Calculated properties

SnS2, 2D slab / WC / ionization energy 6.8 eV
ZrFe6Si6 (P6/mmm) / PBE (remark: not the ground state) / volume 12 Å³ per atom
NaLaHf2O6 (P4/mmm) / r2SCAN0 / calculated smallest direct gap 6.513 eV
cubic perovskite BaTiO3 / PBEsol / mean electronic relative permittivity 6.716 / long-wavelength refractive index (mean over directions) 2.592 / birefringence (extraordinary less ordinary index) 0.000; vs measured: refractive index = 2.4 (cubic perovskite, single crystal, paraelectric phase); BaTiO3 (P4mm): electronic permittivity = 5.8 (square of refractive index), size of the birefringence = 0.097 (single crystal, at 450 nm)
HfSi2GeO8 (Pm) / PBE+U / hole mass (harmonic mean over directions) 5.334 m_e
SnGe3 (P3m1) / LDA / density of states within about 0.2 eV of the Fermi level 0.105 states/eV per atom
Ba2OsAlS6 (Fm-3m) / r2SCAN / density of states within about 0.2 eV of the Fermi level 0.749 states/eV per atom / shear modulus (Hill average) 35.91 GPa / Young's modulus (Hill average) 94.21 GPa / elastic constant C11 125.7 GPa / elastic constant C12 62.29 GPa / elastic constant C44 39.05 GPa
LiCo7O8 (R-3m) / AM05 (remark: doubtful: it includes the strain energy of another functional's geometry) / formation energy -0.8 eV per atom
Zn2BiBr (R-3m) / MACE-MPA-0 (machine-learned potential) (remark: doubtful: it relaxed to a cell whose proportions differ from the given one's by over 8%) / elastic constant C11 42.97 GPa / elastic constant C12 45.04 GPa / elastic constant C13 33.61 GPa / elastic constant C33 53.87 GPa / elastic constant C44 1.22 GPa
rock-salt TaC (Fm-3m), -2% uniaxial strain along [111] / PBEsol / volume 11 Å³ per atom; vs measured: unstrained TaC (Fm-3m): volume = 11.04 Å³/atom (diffraction)
rutile-type ZrO2 / rigid-ion Morse (force field) / volume 13 Å³ per atom; vs measured: ZrO2 (P21/c): volume = 11.74 Å³/atom (diffraction)
MnOsPtGa (F-43m) / PBE (remark: not the ground state) / formation energy -0.2 eV per atom
Rb2SBr3I3 (R3m), +3% shear deformation between [0001] and [1-100] / PBEsol / energy relative to the unstrained cell 0.595 meV/atom / shear stress 0.195 GPa
3R-TaS2, under 2 GPa / rev-vdW-DF2 / lowest optical phonon at the zone centre (negative if imaginary) 232.7 cm⁻¹
PbGe2Si7 (R3m) / GFN1-xTB (tight binding) / bulk modulus 67 GPa
MgHfO3 (I4/mcm) / PBEsol / volume 12 Å³ per atom
K2LiBiCl6 (P4/mmm) / PET-OMat-S (machine-learned potential) / lowest optical phonon at the zone centre (negative if imaginary) -93.51 cm⁻¹
GaYBN3 (P3m1) / PET-OMAD-S (machine-learned potential) / lowest optical phonon at the zone centre (negative if imaginary) -229.6 cm⁻¹
Ga3AlP4 (P3m1) / PET-MAD-S 1.6 (machine-learned potential) / volume 20 Å³ per atom
Ce3ZrO8 (C2/m) / PBEsol / bulk modulus 205 GPa
LiBr (F-43m) / PBE0 / calculated smallest direct gap 6.932 eV; vs measured: LiBr (NaCl structure, Fm-3m): band gap = 7.6 eV
Mn3S4 (Fd-3m) / RPBE (remark: not the ground state) / magnetic moment 1.8 μB per atom
ScN (P63mc), cell parameters taken from GaN / SevenNet-l3i5 (machine-learned potential) / elastic constant C11 461.0 GPa / elastic constant C12 382.2 GPa / elastic constant C13 373.2 GPa / elastic constant C33 235.6 GPa / elastic constant C44 34.82 GPa
Hf6C5N (P-3m1) / PBEsol / calculated band gap 0.0 eV
LaOF (F-43m) / PBE / calculated band gap 4.9 eV
Cs (Im-3m) / PBE / Young's modulus (Hill average) 1.69 GPa / Poisson's ratio (Hill average) 0.360; vs measured: Young's modulus = 1.7 GPa (bcc, 300 K, annealed), Poisson's ratio = 0.295 (bcc, 298 K)
TlGaBi2 (P4/mmm), under 6 GPa / PET-MAD-S 1.6 (machine-learned potential) / volume 26 Å³ per atom
BaCaAu2Si2 (Pmm2), uniaxial [001] strain of -1.5% / PBE / density of states within about 0.2 eV of the Fermi level 0.542 states/eV per atom
NbMnN (I41md), (001) biaxial strain, ε = -1% / PBEsol / lattice constant a 4.095 Å / lattice constant c 8.062 Å / density 7.954 g/cm³ / mean distance to the nearest neighbour 2.002 Å / shortest distance from Nb to its first shell of neighbours 2.051 Å / longest distance from Nb to its first shell of neighbours 2.146 Å
TiMo3S8 (P-6m2), -1% biaxial strain in the (0001) plane / rev-vdW-DF2 / volume 18 Å³ per atom
hexagonal BN, (0001) biaxial strain, ε = +2% / non-SCC DFTB+LJ (tight binding) / electron effective mass 0.62 electron masses
Ge3Si5 (P3m1), (0001) biaxial strain, ε = -2% / Tersoff (force field) / volume 20 Å³ per atom